Simulation summary

| formula | symmetry | theory | remark | result | measured |
|---|---|---|---|---|---|
| Rb7Mn2I11 | C2/c | r²SCAN+U | - | computed least direct gap 3.53 eV | - |
| Nb2SiO7 | P2/c | r²SCAN+rVV10 | - | computed least direct gap 3.32 eV | - |
| gamma-Si3N4 | - | HSE06 | - | computed least direct gap 4.80 eV | band gap 4.8 eV (cubic spinel, powder, soft X-ray absorption and emission spectroscopy) |
| Li3AlF6 | C2/m | HSE06 | - | computed least direct gap 10.63 eV | - |
| Sr2Y2O5 | P21/m | r2SCAN | - | computed least direct gap 3.37 eV | - |
| CuSCN | P63mc | HSE06 | - | computed least direct gap 3.64 eV | CuSCN (rhombohedral beta-CuSCN, R3m): smallest direct gap 3.84 eV (film, UV-vis absorption) |
| BaSr2Tc3O9 | Imma | HSE06 | - | computed least direct gap 2.77 eV; density 6.63 g/cm³; energy above competing phases 6 meV/atom | - |
| SnSi | F-43m | r2SCAN | - | computed least direct gap 1.02 eV | - |
| GaTi2TaO8 | Pc | r²SCANh | - | computed least direct gap 4.38 eV; computed band gap with spin-orbit coupling 4.37 eV; density 6.34 g/cm³; energy above competing phases 9 meV/atom | - |
| Rb3SmSb2 | Cmce | HSE06 | 4f levels left out | computed least direct gap 1.69 eV | - |
| ScAlSiO5 | Pbca | r2SCAN | - | computed least direct gap 5.04 eV | - |
| LuGa3O6 | Pna21 | r²SCAN+rVV10 | - | computed least direct gap 3.54 eV | - |
| Cu2MgMn3O8 | P4332 | r²SCAN+U | - | computed least direct gap 0.55 eV | - |
| Ta2MoO7 | Pnna | r²SCAN+U+rVV10 | - | computed least direct gap 1.30 eV | - |
| RbK2LiGe2Si2 | Pnma | HSE06 | - | computed least direct gap 1.87 eV; computed band gap with spin-orbit coupling 1.85 eV | - |
| PbOs2O6 | P-31m | HSE06 | - | computed least direct gap 2.22 eV | - |
| AlPO4 | P42/m | HSE06 | - | computed least direct gap 7.45 eV | - |
| AgTiIO6 | P312 | HSE06 | - | computed least direct gap 2.11 eV; computed band gap with spin-orbit coupling 1.46 eV | - |
| Bi3InTe6 | C2/m | r²SCAN+rVV10 | - | computed least direct gap 0.39 eV | - |
| TlAgF4 | R-3m | HSE06 | - | computed least direct gap 1.49 eV; computed band gap with spin-orbit coupling 1.36 eV | - |
| chalcopyrite-type LiPN2 | - | HSE06 | - | computed least direct gap 6.02 eV | - |
| Be3WN4 | P63mc | HSE06 | - | computed least direct gap 4.47 eV | - |
| CoSn2O2F3 | Pc | r²SCAN+U+rVV10 | - | computed least direct gap 2.47 eV | - |
| α-NbO2 | - | r²SCANh | - | computed least direct gap 1.48 eV; density 5.92 g/cm³; energy above competing phases -28 meV/atom | density 5.9 g/cm³ (single crystal, 293 K) |
| RbKBa5MgFe4W2O19 | P63mc | HSE06 | - | computed least direct gap 3.46 eV | - |
| Gd3In5O12 | Ia-3d | HSE06 | - | computed least direct gap 3.40 eV | - |
| ScSiO3 | P21/c | r2SCAN | - | computed least direct gap 4.32 eV | - |
| K3Cu2Cl9 | C2/c | HSE06 | - | computed least direct gap 1.70 eV | - |
| NaMnP | R-3m | HSE06 | - | computed least direct gap 1.74 eV | - |
| B3NO6 | P1 | HSE06 | - | computed least direct gap 3.03 eV | - |
| GeS3 | C2 | r²SCAN+rVV10 | - | computed least direct gap 2.02 eV | - |
| Lu4Cu2O7 | P21/m | r2SCAN | - | computed least direct gap 2.77 eV | - |